Simulation summary

- S3 Te1 Zn4 (P-43m): PET-OMAD-S (machine-learned potential) Voigt–Reuss–Hill shear modulus 29.06 GPa, Young's modulus E in the Hill approximation 76.14 GPa, highest zone-center phonon frequency of the computed cell 293.3 cm^-1, formation energy referenced to the F-43m phases of ZnTe and ZnS 49.43 meV atom⁻¹, Voigt-Reuss-Hill Poisson ratio ν_VRH 0.310, polycrystalline P-wave velocity 4.720 km s⁻¹
- L12 Zr3Al, at 4 GPa: PBE+SOC N(E) within ~0.2 eV of EF 0.691 states/eV per atom, mean carrier speed at the Fermi energy 3.574 10⁵ m/s
- zircon-type LuVO4: PBEsol Voigt–Reuss–Hill shear modulus 54.86 GPa, Young's modulus E in the Hill approximation 146.4 GPa, c11 268.2 GPa, c12 55.82 GPa, c13 92.89 GPa
- Be1 Li1 P1 (P4/nmm): PET-OMAD-S (machine-learned potential) (remark: without LO-TO splitting) highest-frequency Γ mode without LO–TO splitting 615 cm^-1
- Ag1 Al2 Ti1 (P4/mmm): PBEsol K0 120 GPa
- As2 Ga2 In1 P1 (I-4m2): PET-OMat-S (machine-learned potential) enthalpy of formation -0.29 eV atom⁻¹
- anti-CdI2-type Ta2C, -3.6% biaxial (0001) strain at constant perpendicular cell length: WC N(E) within ~0.2 eV of EF 0.228 states/eV per atom
- Al2 Cu1 Pt1 (P3m1): r2SCAN V/N 14.4 Å³ per atom
- ZnTe (F-43m), -3.6% biaxial strain in the (001) plane: LDA electron band mass 0.08 m₀ [experiment: unstrained ZnTe (F-43m): electron mass = 0.13 m_e]
- Ga1 In1 N2 (R-3m), -3% biaxial (0001) strain at constant perpendicular cell length: PBE+D3 calculated minimum direct energy gap 0.877 eV [experiment: In0.5Ga0.5N (alloy, wurtzite, P63mc): band gap = 1.75 eV (film, 295 K, optical absorption)]
- Al1 In1 N2 (R3m): optB86b-vdW electron band mass 0.14 m₀
- rock salt ZrC (Fm-3m): r2SCAN N(E) within ~0.2 eV of EF 0.134 states/eV per atom, intraband plasma frequency ωp (isotropic average) 3.220 eV, product of resistivity and electron mean free path, averaged over directions 32.35 10⁻¹⁶ Ω m²
- L12 PtCu3, uniaxially strained by +2.4% along [001]: MEAM (force field) (remark: without LO-TO splitting) highest-frequency Γ mode without LO–TO splitting 201 cm^-1
- Al1 Mo1 Nb1 Ti1 (F-43m): SevenNet-0 (machine-learned potential) Voigt–Reuss–Hill shear modulus 16.67 GPa, Young's modulus E in the Hill approximation 48.27 GPa, c11 167.5 GPa, c12 146.7 GPa, c44 22.86 GPa, Voigt-Reuss-Hill Poisson ratio ν_VRH 0.448
- rock salt SrO (Fm-3m), at 6 GPa: PBEsol K0 120 GPa [experiment: SrO (Fm-3m) at ambient pressure: bulk modulus = 89 GPa]
- CaF2-type NiSi2, at 15 GPa: PBE V/N 12.4 Å³ per atom [experiment: NiSi2 (Fm-3m) at ambient pressure: volume = 13.17 Å³/atom (diffraction)]